| Compound | Symmetry | Case | Method | Result | measured |
|---|---|---|---|---|---|
| tetragonal GeSe2 (germanium diselenide) | I-42d, tetragonal | Te substitutional on Se (TeSe), 1 out of 32 | hybrid DFT (HSE06) | lattice constant a 6.032 angstrom; c-axis lattice parameter 9.543 angstrom; mean dopant–neighbour distance over the 2 closest atoms 2.561 angstrom; per-atom volume change ΔV/V_0 0.912 % | - |
| cubic BaCuSi | P213, cubic | Y substitutional on Ba (YBa), 1 out of 8 | DFT (r2SCAN) | lattice constant a 6.563 angstrom; mean dopant–neighbour distance over the 20 closest atoms 3.646 angstrom; per-atom volume change ΔV/V_0 -2.466 % | - |
| monoclinic Ge4SSe3 | Pm, monoclinic | - | r2SCAN+rVV10 | lattice constant a 9.030 angstrom; b-axis lattice constant 3.752 angstrom; c-axis lattice parameter 11.77 angstrom | - |
| cubic HfIrCoIn | F-43m, cubic | Fe substitutional on Co (FeCo), 1 out of 8 | DFT (PBEsol) | lattice constant a 6.329 angstrom; mean dopant–neighbour distance over the 8 closest atoms 2.734 angstrom; per-atom volume change ΔV/V_0 -0.169 % | - |
| Sc4S5Se | C2/m | - | hybrid DFT (HSE06) | lattice constant a 16.11 angstrom; b-axis lattice constant 3.725 angstrom; c-axis lattice parameter 7.668 angstrom; density 3.136 g cm⁻³; mean nearest-neighbor separation 2.521 angstrom; conventional-cell β 105.3 degrees | - |
| tetragonal Ba2RhAgN | P4/mmm, tetragonal | - | DFT (r2SCAN) | lattice constant a 5.772 angstrom; c-axis lattice parameter 3.799 angstrom | - |
| CuAlSnSe4 | Imma | Hg substituting for Cu, 1 in 4 | DFT (r2SCAN) | lattice constant a 7.630 angstrom; b-axis lattice constant 7.738 angstrom; c-axis lattice parameter 10.96 angstrom; mean dopant–neighbour distance over the 4 closest atoms 2.619 angstrom; per-atom volume change ΔV/V_0 3.483 % | - |
| rhombohedral Tl2Cr2PbO8 | R-3m, rhombohedral | - | DFT (r2SCAN) | lattice constant a 5.747 angstrom; c-axis lattice parameter 21.72 angstrom | - |
| FrRb2Au3Bi2 | R-3m | Ge substituting for Bi, 1 in 8 | DFT (r2SCAN) | lattice constant a 6.639 angstrom; c-axis lattice parameter 22.45 angstrom; mean dopant–neighbour distance over the 3 closest atoms 2.461 angstrom; per-atom volume change ΔV/V_0 -1.183 % | - |
| cubic VCo | Pm-3m, cubic | - | DFT (PBEsol) | lattice constant a 2.857 angstrom; density 7.827 g cm⁻³; mean nearest-neighbor separation 2.474 angstrom; mean bond length at the Co site for 8-fold coordination 2.474 angstrom | - |
| monoclinic Ca2AlNbO6 | P21/c, monoclinic | - | DFT (r2SCAN) | lattice constant a 5.360 angstrom; b-axis lattice constant 5.425 angstrom; c-axis lattice parameter 9.297 angstrom | a = 5.377, b = 5.416 Å (295 K, neutron powder diffraction, on the paper's own axes) |
| orthorhombic Zn4S3Te | Amm2, orthorhombic | Bi substitutional on Te (BiTe), 1 out of 4 | DFT (r2SCAN) | lattice constant a 3.879 angstrom; b-axis lattice constant 7.947 angstrom; c-axis lattice parameter 11.30 angstrom; mean dopant–neighbour distance over the 4 closest atoms 2.605 angstrom; per-atom volume change ΔV/V_0 0.348 % | - |